Computed values

| Compound | Space group | System | Method | Remark | Result | experimental value |
|---|---|---|---|---|---|---|
| TiMnIrGe | F$\bar{4}$3m | (110) facet, 10.5 Å thick film | GGA-PBEsol | - | maximum local spin moment 2.817 μ_B | - |
| VTaC2 | P3 | neutral C interstitial, 36-atom cell | rMS-RPBEl | - | N(E) within ~0.4 eV of E$_{F}$ 0.435 states/eV per atom | - |
| Ca$_{3}$InN$_{3}$ | Cmcm | N$_{i}^{0}$ center, periodic cell with 28 atoms | AM05 | doubtful: the result may have an error that comes from the set-up or the analysis | maximum local spin moment 0.169 μ_B | - |
| MgMoIr$_{2}$ | P4/mmm | W$_{Mo}$ center, site fraction 1/8 | PET-OMat-S (machine-learned potential) | - | substitutional energy -0.06 eV | - |
| BaCaZnP$_{2}$ | Cmc2$_{1}$ | (100) facet, 4.2 Å thick film | GGA-PBEsol | - | surface formation energy 0.79 J m⁻² | - |
| L-Mg$_{2}$NF | - | (110) facet, 5.9 Å thick film | HSE | - | average nearest-neighbour interatomic distance 1.916 Å; film thickness (nucleus to nucleus) 4.391 Å; minimum nearest-neighbour distance 1.873 Å | - |
| V$_{3}$Se$_{4}$ | P6$_{3}$/m | (0001) facet, 8.3 Å thick film | GGA-PBEsol | - | net spin moment 0.22 μB/atom | - |
| MgRh$_{3}$In$_{2}$ | Cmmm | (010) facet, 6.7 Å thick film | LDA | doubtful: it includes the strain energy of another functional's geometry | surface formation energy 1.81 J m⁻² | - |
| ordered YSc$_{0.5}$In$_{0.5}$N$_{2}$ | Pmm2 | (100) facet, 11.9 Å thick film | vdW-DF3-opt2 | doubtful: it includes the strain energy of another functional's geometry | surface formation energy 1.13 J m⁻² | - |
| MoPd4 | I4/m | neutral H interstitial, 30-atom cell | r²SCAN | - | largest displacement of a host atom 0.056 Å | - |
| AgCu$_{9}$ | Pmmm | - | r²SCAN | - | N(E) within ~0.2 eV of E$_{F}$ 0.278 states/eV per atom | - |
| ScZrTaO$_{6}$ | P4$_{2}$nm | (100) facet, 4.8 Å thick film | r2SCAN+D3(BJ) | - | surface formation energy 1.42 J m⁻² | - |
| Mg$_{2}$Co$_{3}$Ga | R$\bar{3}$m | Mg$_{Ga}^{0}$ center, periodic cell with 24 atoms | TM | - | N(E) within ~0.4 eV of E$_{F}$ 0.573 states/eV per atom; near-E$_{F}$ spin polarization -35.06 %; net spin magnetisation per cell 15.73 μ_B; maximum local spin moment 1.412 μ_B | - |
| TiNbGaC | P6$_{3}$mc | V$_{Ga}^{0}$ center, relative to the pure elements, supercell of 32 atoms | PET-OMat-S (machine-learned potential) | - | E$_{form}$ 2.69 eV | - |
| Ca$_{4}$PdPt$_{3}$In$_{2}$ | P1 | - | GGA-PBEsol | - | N(E) within ~0.4 eV of E$_{F}$ 0.390 states/eV per atom; isotropic shear modulus μ (Hill approximation) 30.58 GPa; modulus of elasticity (Hill average) 80.65 GPa; maximum zone-centre vibrational frequency of the computational cell 207.3 cm⁻¹; E$_{mix}$ (ref. Ca$_{2}$Pt$_{2}$In and Ca$_{2}$Pd$_{2}$In, both C2/c) -1.716 meV/atom; VRH Poisson's ratio 0.319 | - |
| MoNi14Ga | P4/mmm | neutral Ni vacancy (site 1 of 5), 32-atom cell | r²SCAN | - | N(E) within ~0.4 eV of E$_{F}$ 0.939 states/eV per atom; near-E$_{F}$ spin polarization -56.10 %; net spin magnetisation per cell 11.88 μ_B; maximum local spin moment 0.973 μ_B | - |
| Th3P4-type La$_{3}$Se$_{4}$ | - | P$_{Se}$ center, 12.5% P doping | r2SCAN+D4 | - | N(E) within ~0.4 eV of E$_{F}$ 0.561 states/eV per atom | - |
| ordered In$_{0.5}$Al$_{0.5}$B$_{2}$N$_{3}$ | P3m1 | - | MACE-MPA-0 (machine-learned potential) | - | E$_{form}$ -0.56 eV atom⁻¹ | - |
| Sc$_{2}$O$_{3}$ | R$\bar{3}$c | - | AM05 | - | V/N 11.6 Å3/atom | Sc2O3 (Ia-3): volume = 11.96 Å³/atom (diffraction) |
| PtAgO$_{2}$ | P2/m | Pd$_{Ag}$ center (site 2 of 2), site fraction 1/6 | r²SCAN | - | net spin magnetisation per cell 1 μ_B; maximum local spin moment 0.572 μ_B | - |
| V4MoMn5 | P4/mmm | (110) surface, 8.1 Å film | r2SCAN+rVV10 | - | work function φ 4.88 eV | - |
| NbRhPt3 | Cmcm | (001) surface, 7.7 Å film | r2SCAN-L | - | work function φ 4.89 eV | - |
| BaUSi$_{2}$O$_{8}$ | Cmcm | V$_{O}^{0}$ center (site 3 of 5), periodic cell with 24 atoms | HSE | doubtful: differences from other cells or methods may come from unequal k-meshes, smearings or other settings | maximum local spin moment 1.313 μ_B | - |
| Si$_{4}$C | Imm2 | As$_{Si}$ center (site 2 of 5), site fraction 1/40 | r²SCAN | - | cell length a 3.529 Å; cell length b 17.65 Å; c-axis length 5.026 Å; average distance from the impurity site to the 2 nearest atoms 2.007 Å; relative change in volume per atom 0.412 % | - |
| La$_{2}$Ni$_{3}$P$_{4}$ | P$\bar{4}$m2 | Mn$_{Ni}$ center (site 3 of 3), site fraction 1/12 | r²SCAN | - | cell length a 4.038 Å; c-axis length 9.308 Å; average distance from the impurity site to the 4 nearest atoms 2.378 Å; relative change in volume per atom 1.206 % | - |
| CdO | Pm$\bar{3}$n | (111) facet, 5.4 Å thick film | GGA-PBEsol | - | electron affinity 4.66 eV | - |
| Ca$_{2}$MgPd$_{3}$Sb$_{4}$ | P$\bar{4}$m2 | Cd$_{Ca}$ center, site fraction 1/8 | r²SCAN | - | cell length a 4.389 Å; c-axis length 11.99 Å; average distance from the impurity site to the 16 nearest atoms 3.525 Å; relative change in volume per atom -0.320 % | - |
| HfSnO$_{4}$ | Cmmm | Bi$_{Sn}$ center, site fraction 1/8 | HSE | - | calculated largest gap near E$_{F}$ 1.483 eV; calculated HOMO-LUMO gap 0.792 eV; net spin magnetisation per cell 1 μ_B; maximum local spin moment 0.226 μ_B | - |
| NbCoTe2 | Cmce | sheet, 1 layer | r²SCAN | doubtful: it includes the strain energy of another functional's geometry | E$_{form}$ -0.34 eV atom⁻¹ | - |
| ordered Ta$_{0.5}$Nb$_{0.5}$Ru$_{3}$ | P4/mmm | - | revTPSS | doubtful: it includes the strain energy of another functional's geometry | E$_{mix}$ (ref. NbRu$_{3}$ and TaRu$_{3}$, both Pm$\bar{3}$m) -0.822 meV/atom | - |
| CoPt | - | (001) film, about 7 Å thick, with Rh for the outermost Pt | HSE | - | near-E$_{F}$ spin polarization -55.94 %; maximum local spin moment 2.130 μ_B | - |
| TaNb$_{8}$ | - | (100) thin film, approximately 10 Å thick, with Hf on the outermost Nb sites | r²SCAN | - | work function φ 3.41 eV | - |